Calculated properties

We ran DFT (PBEsol) on Ga3Al2Sb5 (space group R3m) and found that its ΔEf is -0.12 eV per atom.
When HfZrN2 (space group C2/m) is calculated with DFT (PBEsol), the density of states within about 0.2 eV of the Fermi energy is 0.251 states/eV per atom.
We ran DFT-LDA on ScBa2NbO6 (space group P4/mmm) and found that its theoretical band gap Eg is 0.43 eV.
When Ca4Bi2O (space group I4/mmm) (uniaxially strained by +3% along [001], zero transverse strain) is calculated with DFT (PBEsol) (remark: doubtful), the ε∞ (isotropic average) is 11.78 and the n_avg (long-wavelength limit, mean over directions) is 3.432.
We ran HSE06@PBE on PtSnS (space group P213) (applied [110]–[001] shear of +3.38%) and found that its theoretical band gap Eg is 0.98 eV.
We ran DFT (PBE) on Al2O3 (space group R3m) and found that its volume per atom is 9.3 Å³/atom. When Al2O3 (R-3c) is measured, the volume is 8.50 Å³/atom (diffraction).
We ran HSE06@PBE on PbAl2HfO6 (space group P4/mmm) (at 4 GPa) and found that its theoretical direct gap Eg,dir is 4.139 eV.
When Na3Hg (space group Fm-3m) is calculated with rVV10, the volume per atom is 28.1 Å³/atom.
When Zr6CoAl2 (space group P-62m) is calculated with DFT (PBE) (remark: doubtful: the k-mesh, or the interpolation on it, may be too coarse), the density of states within about 0.2 eV of the Fermi energy is 1.148 states/eV per atom.
When Sc2GeHfO7 (space group Cm) is calculated with DFT (PBEsol), the ΔEf is -3.01 eV per atom.
When KLaSn2O6 (space group P4/mmm) (+1.6% (100) biaxial strain) is calculated with DFT (PBEsol), the volume per atom is 13.7 Å³/atom.
We ran DFT (PBE) on CrSBr (space group Pmmn) and found that its maximum site-projected spin moment is 2.771 μB. As measured, it has an ordered moment of 3.09 μB (orthorhombic FeOCl-type, for Cr, 1.8 K, neutron powder diffraction).